Au2 Ba1 Mg1 [R-3m] | PBEsol | ρ × λ (directional average) 15.05 10⁻¹⁶ Ω m² | basal-plane ρλ 12.82 10⁻¹⁶ Ω m² | product of resistivity and electron mean free path along the c direction 23.07 10⁻¹⁶ Ω m² | Poisson's ratio (Hill) 0.300 | polycrystalline P-wave velocity 2.965 km s⁻¹ | polycrystalline shear wave velocity 1.585 km s⁻¹
S2 Ta1 [R-3m] | vdW-DF3-opt1 (remark: without LO-TO splitting) | highest Γ-point phonon frequency 372 cm-1; vs experimental value: S2 Ta1 (2H, P63/mmc): highest zone-centre phonon = 404 cm⁻¹ (single crystal, 300 K, Raman spectroscopy)
Lu2Sc4Bi3Te3 [C2/m] | PBEsol | average DOS within approximately ±0.4 eV of the Fermi level 0.526 states/eV per atom | Γ-point frequency of the computational cell's topmost phonon branch 202.1 cm-1 | energy of mixing ΔE_mix (reference states: Sc2BiTe and Lu2BiTe, both in space group R-3m) 1.529 meV/atom
Al1 Ga1 N2 [R3m] | DD-r2SCANH | calculated Eg (direct) 4.477 eV
NiAs-type ScTe [P63/mmc], +2% biaxial strain in the (11-20) plane, other dimensions held | TPSS | average DOS within approximately ±0.2 eV of the Fermi level 0.863 states/eV per atom | avg. Fermi velocity vF 2.831 10⁵ m/s
As1 Ba1 Pt2 [I-42d] | PBEsol (remark: without LO-TO splitting) | highest Γ-point phonon frequency 324 cm-1
Ag4TeSe [P4mm] | r2SCAN | E_f -0.1 eV atom⁻¹
Ge4 V1 W1 [C2/m] | r2SCAN+SOC | average volume per atom 15 A^3/atom
alpha-cristobalite SiO2 [P41212], +2% biaxial strain in the (110) plane | BEEF-vdW | average volume per atom 15 A^3/atom; vs experimental value: unstrained SiO2 (P41212): volume = 14.40 Å³/atom (338 K, diffraction)
WMoRu2 [Pmmm] | HISS | B0 344 GPa
Rb4ClBr3 [Pm-3m], +1.2% uniaxial strain along [110] | PBEsol+D3(BJ) | elastic strain energy 0.212 meV/atom | axial stress under uniaxial loading (tensile positive) 0.151 GPa
GaPbIO6 [P312], +0.5% biaxial strain in the (0001) plane | DD-r2SCANH | calculated Eg (direct) 4.357 eV
Lu1 Rb1 Te2 [R-3m] | LDA | average volume per atom 33 A^3/atom
Co2 Eu1 Ge2 [I4/mmm] | PBEsol | total magnetic moment per atom 1.4 μB per atom
Ag1 Au1 Ca1 In1 [F-43m] | r2SCAN | E_f -0.5 eV atom⁻¹
CdPb2S3 [Immm], -0.8% biaxial strain in the (001) plane | r2SCAN | average volume per atom 24 A^3/atom